{"formula": "C2H2BClF3N", "sg": "P-1", "case": "at 1 GPa", "xc": "r²SCAN+D3(BJ)", "a-axis lattice constant [Å]": 7.252, "b [Å]": 7.266, "c-axis lattice parameter [Å]": 8.939, "ρ_calc [g/cm3]": 2.086, "⟨dNN⟩ [Å]": 1.282, "shortest N–neighbor distance in the first coordination shell [Å]": 1.141}
{"formula": "As2B5N3", "sg": "Cm, #8", "xc": "DFT-r2SCAN", "a-axis lattice constant [Å]": 9.554, "b [Å]": 2.907, "c-axis lattice parameter [Å]": 7.165, "ρ_calc [g/cm3]": 4.703, "⟨dNN⟩ [Å]": 1.676, "cell angle beta (conventional cell) [deg]": 119.2}
{"formula": "SnTe5Zn4", "sg": "R-3m, #166", "xc": "DFT-r2SCAN", "a-axis lattice constant [Å]": 4.130, "c-axis lattice parameter [Å]": 50.79, "ρ_calc [g/cm3]": 6.762, "⟨dNN⟩ [Å]": 2.881}
{"formula": "C9H6AuClN3PS3", "sg": "P-1, #2", "case": "at 2 GPa", "observed": "C9H6AuClN3PS3 (P-1): a = 8.07, b = 8.608, c = 10.518 Å (single crystal, 100 K, single-crystal X-ray diffraction, on the paper's own axes)", "xc": "HSE06+D3", "a-axis lattice constant [Å]": 7.852, "b [Å]": 8.239, "c-axis lattice parameter [Å]": 10.07, "ρ_calc [g/cm3]": 2.811, "⟨dNN⟩ [Å]": 1.340, "shortest C–neighbor distance in the first coordination shell [Å]": 1.076}
{"formula": "1T-NbSe2", "sg": "P-3m1, #164", "observed": "a = 3.53, c = 6.29 Å (CdI2 type, listed with 1050 C); NbSe2 (2H, P63/mmc): density 6.3 g/cm³", "xc": "r²SCAN+D3(BJ)", "a-axis lattice constant [Å]": 3.480, "c-axis lattice parameter [Å]": 6.232, "ρ_calc [g/cm3]": 6.374, "⟨dNN⟩ [Å]": 2.598, "shortest Nb–neighbor distance in the first coordination shell [Å]": 2.598, "longest Nb–neighbour distance in the first coordination sphere [Å]": 2.598}
{"formula": "HfO2Se2Zr", "sg": "Pmm2, #25", "case": "at 2.5 GPa", "xc": "DFT-PBEsol", "a-axis lattice constant [Å]": 3.905, "b [Å]": 3.915, "c-axis lattice parameter [Å]": 7.487, "ρ_calc [g/cm3]": 6.668, "⟨dNN⟩ [Å]": 2.204, "shortest Se–neighbor distance in the first coordination shell [Å]": 2.663}
{"formula": "Al2Cu3Pt2", "sg": "R3m, #160", "xc": "DFT-r2SCAN", "a-axis lattice constant [Å]": 2.767, "c-axis lattice parameter [Å]": 43.36, "ρ_calc [g/cm3]": 11.00, "⟨dNN⟩ [Å]": 2.583}
{"formula": "HfSe6SnTa", "sg": "Cm, #8", "case": "at 3 GPa", "xc": "r²SCAN+D3(BJ)", "a-axis lattice constant [Å]": 13.45, "b [Å]": 3.631, "c-axis lattice parameter [Å]": 8.718, "ρ_calc [g/cm3]": 7.627, "⟨dNN⟩ [Å]": 2.607, "shortest Ta–neighbor distance in the first coordination shell [Å]": 2.555}
{"formula": "C2H6N10S2", "sg": "P-1, #2", "case": "ε_biax = +1% in the (001) plane", "xc": "HSE06+D3", "a-axis lattice constant [Å]": 5.492, "b [Å]": 5.882, "c-axis lattice parameter [Å]": 7.106, "ρ_calc [g/cm3]": 1.794, "⟨dNN⟩ [Å]": 1.249, "shortest C–neighbor distance in the first coordination shell [Å]": 1.327}
{"formula": "Ag4Sr", "sg": "I4/mmm, #139", "xc": "DFT-r2SCAN", "a-axis lattice constant [Å]": 4.382, "c-axis lattice parameter [Å]": 12.11, "ρ_calc [g/cm3]": 7.411, "⟨dNN⟩ [Å]": 2.853, "shortest Sr–neighbor distance in the first coordination shell [Å]": 3.376, "longest Sr–neighbour distance in the first coordination sphere [Å]": 3.738}
{"formula": "FeHf2Ir3", "sg": "Cmmm, #65", "xc": "DFT-PBEsol", "a-axis lattice constant [Å]": 4.023, "b [Å]": 12.30, "c-axis lattice parameter [Å]": 3.726, "ρ_calc [g/cm3]": 17.82, "⟨dNN⟩ [Å]": 2.696, "shortest Ir–neighbor distance in the first coordination shell [Å]": 2.661}
{"formula": "C4H4As8", "sg": "P21/c", "case": "at 12 GPa", "xc": "DFT-r2SCAN", "a-axis lattice constant [Å]": 9.644, "b [Å]": 5.594, "c-axis lattice parameter [Å]": 11.14, "ρ_calc [g/cm3]": 5.047, "⟨dNN⟩ [Å]": 1.608, "shortest H–neighbor distance in the first coordination shell [Å]": 1.081}
{"formula": "ZrTe3", "sg": "Cmcm", "case": "at 4.5 GPa", "observed": "ZrTe3 (P21/m) at ambient pressure: density 6970 kg/m³", "xc": "r²SCAN+D3(BJ)", "a-axis lattice constant [Å]": 5.816, "b [Å]": 19.39, "c-axis lattice parameter [Å]": 3.835, "ρ_calc [g/cm3]": 7.280, "⟨dNN⟩ [Å]": 2.878, "average first-shell bond length around the Te site [Å]": 2.958}
{"formula": "CrMn3V4", "sg": "P4/mmm, #123", "xc": "DFT-r2SCAN", "a-axis lattice constant [Å]": 2.864, "c-axis lattice parameter [Å]": 11.48, "ρ_calc [g/cm3]": 7.415, "⟨dNN⟩ [Å]": 2.479}
{"formula": "Pb3CdSe4", "sg": "R-3m", "xc": "DFT-PBEsol", "a-axis lattice constant [Å]": 4.235, "c-axis lattice parameter [Å]": 41.33, "ρ_calc [g/cm3]": 8.147, "⟨dNN⟩ [Å]": 2.966}
{"formula": "As2La6P3Te", "sg": "C2/m, #12", "xc": "DFT-PBEsol", "a-axis lattice constant [Å]": 18.77, "b [Å]": 4.294, "c-axis lattice parameter [Å]": 8.641, "ρ_calc [g/cm3]": 5.903, "⟨dNN⟩ [Å]": 2.994, "cell angle beta (conventional cell) [deg]": 103.5}
{"formula": "MnO3Zr", "sg": "R3c, #161", "case": "ε_biax = +0.75% in the (0001) plane", "xc": "DFT-r2SCAN", "a-axis lattice constant [Å]": 5.433, "c-axis lattice parameter [Å]": 14.35, "ρ_calc [g/cm3]": 5.274, "⟨dNN⟩ [Å]": 2.068, "shortest Mn–neighbor distance in the first coordination shell [Å]": 2.113, "longest Mn–neighbour distance in the first coordination sphere [Å]": 2.336}
{"formula": "InS3Sc", "sg": "Cmc21, #36", "xc": "r²SCAN+D3(BJ)", "a-axis lattice constant [Å]": 3.869, "b [Å]": 18.99, "c-axis lattice parameter [Å]": 6.326, "ρ_calc [g/cm3]": 3.659, "⟨dNN⟩ [Å]": 2.470}
{"formula": "IrMo3Ta4", "sg": "Pmmm, #47", "case": "ε_biax = +2.4% in the (001) plane", "xc": "DFT-r2SCAN", "a-axis lattice constant [Å]": 3.303, "b [Å]": 4.636, "c-axis lattice parameter [Å]": 8.817, "ρ_calc [g/cm3]": 14.81, "⟨dNN⟩ [Å]": 2.745, "shortest Ta–neighbor distance in the first coordination shell [Å]": 2.723}
{"formula": "CoLiN", "sg": "Pmn21, #31", "xc": "DFT-r2SCAN", "a-axis lattice constant [Å]": 2.775, "b [Å]": 4.768, "c-axis lattice parameter [Å]": 4.231, "ρ_calc [g/cm3]": 4.738, "⟨dNN⟩ [Å]": 1.873, "shortest Li–neighbor distance in the first coordination shell [Å]": 1.981}
{"formula": "Ag2BPd6", "sg": "Fm-3m, #225", "xc": "DFT-r2SCAN", "a-axis lattice constant [Å]": 8.106, "ρ_calc [g/cm3]": 10.79, "⟨dNN⟩ [Å]": 2.246}
{"formula": "MnNi5Cu2", "sg": "I4/mmm", "xc": "DFT-PBEsol", "a-axis lattice constant [Å]": 3.525, "c-axis lattice parameter [Å]": 13.89, "ρ_calc [g/cm3]": 9.144, "⟨dNN⟩ [Å]": 2.465, "shortest Ni–neighbor distance in the first coordination shell [Å]": 2.459, "longest Ni–neighbour distance in the first coordination sphere [Å]": 2.496}
{"formula": "CS2", "sg": "Pbcn, #60", "case": "at 0.5 GPa", "observed": "CS2 (phase not stated) at ambient pressure: density 1.5539 g/cm³ (157.5 K)", "xc": "HSE06+D3", "a-axis lattice constant [Å]": 5.889, "b [Å]": 7.691, "c-axis lattice parameter [Å]": 7.200, "ρ_calc [g/cm3]": 1.550, "⟨dNN⟩ [Å]": 1.541, "shortest C–neighbor distance in the first coordination shell [Å]": 1.541}
{"formula": "CuMn4V5", "sg": "P4/mmm, #123", "xc": "DFT-r2SCAN", "a-axis lattice constant [Å]": 2.869, "c-axis lattice parameter [Å]": 14.39, "ρ_calc [g/cm3]": 7.541, "⟨dNN⟩ [Å]": 2.470, "shortest Cu–neighbor distance in the first coordination shell [Å]": 2.550, "longest Cu–neighbour distance in the first coordination sphere [Å]": 2.905}